Simulation summary

At the r2SCAN meta-GGA level, the neutral nickel vacancy (V_Ni) in PtNiSi₂ (Pmn2₁) (32 atoms/cell) shows a near-Fermi-level density of states (DOS, window half-width ≈ 0.4 eV) of 0.285 states/eV per atom.
According to DFT-LDA, a (110) slab of L10 NiCu (14.0 Å thick layer) (remark: doubtful: it includes the strain energy of another functional's geometry) has a surface formation energy of 2.53 J/m^2.
At the SCAN level, O substituting for N (next to 3 Hf and 3 Zr) in Hf2Zr2CN3 (R3m) (1 in 12) (remark: doubtful: it includes the strain energy of another functional's geometry) shows a substitution energy of -1.28 eV.
At the WC level, an isolated sheet of TiPtSeS₂Te (remark: doubtful) shows a work function Φ of 4.67 eV.
At the PBE+D3(BJ) level, a (112̄0) slab of beta-CuCl (3.8 Å thick layer) shows a calculated E_gap of 1.59 eV. In experiments on bulk CuCl (phase not stated), the band gap is 3.4 eV (4.2 K, direct).
According to r2SCAN meta-GGA, Ge substituting for Si (site 5 of 5) in Mo2Pt4NiSi5 (Pm) (1 in 10) has a lattice parameter a of 5.485 angstrom, a lattice parameter b of 3.430 angstrom, a c of 9.410 angstrom, an avg. dopant–NN distance (8 neighbors) of 2.620 angstrom and a change in cell volume per atom of 0.589 %.
At the DFT (PBE) level, a sheet of CrNbS2Se2 (P2/m) (1 layer) shows a near-Fermi-level density of states (DOS, window half-width ≈ 0.2 eV) of 0.343 states/eV per atom, a spin polarization around the Fermi energy of 12.75 % and a largest atomic spin magnetic moment of 2.836 Bohr magnetons.
According to DFT (PBEsol), the (100) surface of NaPd3 (I4/mmm) (5.9 Å film) has a surface formation energy of 1.04 J/m^2.
According to r2SCAN meta-GGA, vanadium substituting for titanium in hexagonal TiB₂ (on 1 of 8 sublattice sites) has a lattice parameter a of 3.019 angstrom, a c of 3.196 angstrom, an avg. dopant–NN distance (12 neighbors) of 2.354 angstrom and a change in cell volume per atom of -1.191 %.
At the PET-MAD-S 1.6 (machine-learned potential) level, In₄PAs₃ (Cm) shows a formation enthalpy of -0.38 eV per atom.
At the DFT (PBE) level, HfRh3 (Pm-3m) shows a volume of 15.4 A^3/atom. When it is measured, the volume is 14.96 Å³/atom (diffraction).
According to SevenNet-0 (machine-learned potential), In₄GaPAs₄ (Imm2) (remark: without LO-TO splitting) has a highest phonon wavenumber at q = 0 (without LO–TO splitting) of 294 cm^-1.
According to r2SCAN meta-GGA, RuAl₂B₆ (R3̄m) has a near-Fermi-level density of states (DOS, window half-width ≈ 0.4 eV) of 0.394 states/eV per atom.
At the r2SCAN meta-GGA level, Pb substituting for In (next to 1 In, 1 S and 2 Se) in a sheet of In3GaSe3S (16.7% Pb) shows a thickness excluding van der Waals radii of 5.447 angstrom, an avg. dopant–NN distance (4 neighbors) of 2.828 angstrom and a relative variation of the area per atom of 2.657 %.
At the DFT (PBEsol) level, Na3In2CoO6 (C2/m) (remark: doubtful) shows a mean clamped-ion dielectric constant of 4.949 and a n_∞ (orientational average) of 2.225.
According to PET-MAD-S 1.6 (machine-learned potential), Ti₃MoCN (C2) has a volume of 12.6 A^3/atom.